Task: estimate the r2SCAN result for CdZn₂Te₃(100) surface (I4̄m2) (6.6 Å thick film).
Answer: computed bandgap 1.88 eV

Q: What does HSE06 give for Al₂PAs(112̄0) surface (P3m1) (7.9 Å thick film)?
A: The computed bandgap is 2.51 eV.

Q: What does HSE06@PBE give for CdZnSe₂(010) surface (Pmc2₁) (21.6 Å thick film)?
A: The computed bandgap is 1.94 eV.
As measured, bulk CdZnSe2 (alloy, F-43m) has a band gap of 2.1 eV (experimental value quoted from Adachi's 2009 compilation).

Q: What does LDA give for TaNbC₂(112̄0) surface (P6̄m2) (4.5 Å thick film)?
A: The computed bandgap is 0.00 eV.

Q: What does WC give for CrB₄ (Immm)?
A: The computed bandgap is 0.00 eV.

Task: estimate the HSE06 result for Cd₃S₂Se(112̄0) surface (P3m1) (6.4 Å thick film).
Answer: computed bandgap 2.59 eV

Task: estimate the LDA (VWN) result for a 2D sheet of CdI2-type HfS₂ (4-layer stack).
Answer: computed bandgap 1.01 eV
When bulk HfS2 (1T layered, P-3m1) is measured, the band gap is 2.0 eV.

Task: estimate the RPBE result for In2PAs (P1).
Answer: computed bandgap 0.22 eV

Q: What does HSE06 give for zinc-blende InP (F4̄3m)?
A: The computed bandgap is 1.30 eV.
Experiment gives InP (F-43m) a band gap of 1.34 eV (zinc blende, 300 K).

Q: What does r2SCAN give for the (11-20) surface of SnSi3 (P3m1) (10.0 Å film, hydrogen-capped)?
A: The computed bandgap is 1.36 eV.

Q: What does PBEsol give for Cd2HgS3 (P3m1)?
A: The computed bandgap is 0.21 eV.

Q: What does LDA give for a film, in (110) orientation, of CuZnO₂ (~8 Å thick ({110} of the parent tetragonal lattice), outermost Cu replaced by Pb)?
A: The computed bandgap is 0.00 eV.